Measurements on CrLiTe2 (P-3m1) find an ordered moment of 2.36 μB (for Cr, 4 K, neutron powder diffraction). r2SCAN+rVV10 predicts that CrLiTe$_2$ (P-3m1, no. 164) has a max. atomic moment of 3.18 μ_B, a saturation magnetization of 0.00 T and a min(E$_{non}$-FM) − E$_{FM}$ of -3 meV per magnetic atom.
DFT (PBE) gives Ge$_3$Ti$_5$ (P6$_3$/mcm, no. 193) a density ρ of 5.84 g/cm^3, an energy above the lowest-energy combination of other phases of -81 meV/atom, a cohesive energy of 5.40 eV/atom and a density of states at the Fermi energy of 0.63 per eV per atom.
r2SCAN+rVV10 predicts that H$_4$O$_4$Si (I-4, no. 82) has a magnetic moment per atom of 0.00 μB per atom.
r2SCAN meta-GGA gives Ag$_5$Fe$_3$In$_2$S$_{10}$ (Pm, no. 6) a magnetic moment per atom of 0.00 μB per atom.
r2SCAN meta-GGA predicts that FeMnO$_4$Y (C2/m, no. 12) has a magnetic moment per atom of 0.00 μB per atom.
r2SCAN+rVV10 predicts that Co$_2$O$_6$Te (P312, no. 149) has a density ρ of 6.30 g/cm^3, an energy above the lowest-energy combination of other phases of 74 meV/atom, a cohesive energy of 4.48 eV/atom and a density of states at the Fermi energy of 0.39 per eV per atom.
r2SCAN meta-GGA gives Al$_6$CeNi$_3$ (P6/mmm, no. 191) a max. atomic moment of 0.33 μ_B, a saturation magnetization of 0.03 T, an absolute spin polarisation at the Fermi level of 30 % and a min(E$_{non}$-FM) − E$_{FM}$ of 20 meV per magnetic atom.
DFT (PBE) gives KCrOF2 (Pmma) an E$_f$ of -2.37 eV/atom.
r2SCAN+D4 gives (SI2)(POI3) (P1) a density ρ of 3.94 g/cm^3 and an energy above the lowest-energy combination of other phases of 160 meV/atom.
r2SCAN meta-GGA gives CoF$_6$LiNi (P4$_2$nm, no. 102) a magnetic moment per atom of 0.00 μB per atom.
In experiments on CHf (B1, Fm-3m), the formation enthalpy is -230.3 kJ/mol (298 K). r2SCAN meta-GGA gives CHf (P-3m1, no. 164) an E$_f$ of -0.97 eV/atom.
HSE06 hybrid DFT predicts that Cs$_3$CuGe$_2$Pb$_2$ (Pmmn, no. 59) has a calculated direct gap E$_g$^dir of 1.19 eV.
DFT (PBE) gives α-PtTi a magnetic moment per atom of 0.00 μB per atom.
As measured, ZrO2 (P21/c) has a cohesive energy of 7.59 eV per atom (atomization enthalpy at 298 K, from measured heats, thermochemical cycle). As measured, ZrO2 (monoclinic, P21/c) has a density of 5.73 g/cm³ (free from Hf). r2SCAN meta-GGA gives ZrO2 (Pnma) a density ρ of 4.74 g/cm^3, an energy above the lowest-energy combination of other phases of 144 meV/atom and a cohesive energy of 7.39 eV/atom.
r2SCAN meta-GGA gives Mn4FeOs (Cmmm) a volume of 13.4 Å3/atom.
r2SCAN+U gives BeMnO$_3$ (Fddd, no. 70) a calculated direct gap E$_g$^dir of 2.51 eV.
DFT (PBE) predicts that MnO$_6$Ta$_3$ (Immm, no. 71) has a volume of 11.9 Å3/atom.
r2SCAN+rVV10 predicts that AgSe$_5$TlZr$_2$ (P2$_1$/m, no. 11) has a volume of 27.1 Å3/atom.
r2SCAN meta-GGA gives BaO$_4$Rb$_2$ (Fddd, no. 70) a density ρ of 3.73 g/cm^3 and a cohesive energy of 3.64 eV/atom.
r2SCAN+U predicts that Rb2CoFeO4 (C2) has a density ρ of 4.41 g/cm^3 and an energy above the lowest-energy combination of other phases of -3 meV/atom.
r2SCAN+D4 predicts that 2H-S$_2$Ta (remark: the magnetic order is undecided) has a magnetic moment per atom of 0.23 μB per atom.
Measurements on LiBF4 (P3121) find a formation enthalpy of -1838.4 kJ/mol (298 K). HSE06 hybrid DFT gives LiBF4 (I-4) an E$_f$ of -3.13 eV/atom.
DFT (PBEsol) predicts that LiRhSe$_2$ (R3m, no. 160) has an E$_f$ of -0.70 eV/atom.
r2SCAN meta-GGA predicts that Cl$_6$Li$_3$Ti (C2/m, no. 12) has an E$_f$ of -1.99 eV/atom.
derived from G0W0 with the Wannier-Mott model (from r2SCAN) predicts that Nowotny–Juza LiNZn has a calculated absolute difference between the optical band gap and 3.1 eV of 1.15 eV.
DFT (PBEsol) gives Zr2Cu (I4/mcm) a smallest principal value of the phonon-limited resistivity tensor at 300 K of 82.78 micro-ohm cm, a ratio of the largest to the smallest principal resistivity of 1.53, a resistivity due to phonon scattering at 77 K, calculated with Ziman's formula of 20.93 micro-ohm cm, a phonon-limited temperature coefficient of resistivity α (300 K) of 0.35 % per K, a Drude relaxation time at 300 K of 3.3 fs and a plasma frequency (PBEsol) of 3.74 eV.
r2SCAN meta-GGA predicts that HgLi$_2$O$_2$ (Fddd, no. 70) has a magnetic moment per atom of 0.00 μB per atom.
r2SCAN meta-GGA predicts that AgScSe2 (P212121) has a magnetic moment per atom of 0.00 μB per atom.
rev-vdW-DF2 predicts that AuCsTe (Pmma, no. 51) has a magnetic moment per atom of 0.00 μB per atom.
PBE0 gives Cu(OH)F (P21/c) a calculated direct gap E$_g$^dir of 5.29 eV and a density ρ of 4.16 g/cm^3.
HSE06 hybrid DFT gives Cs2TlYF6 (Fm-3m) a volume of 23.1 Å3/atom.
DFT (PBE) gives BiZr$_2$ (I4/mmm, no. 139) a calculated E$_{gap}$ of 0.00 eV.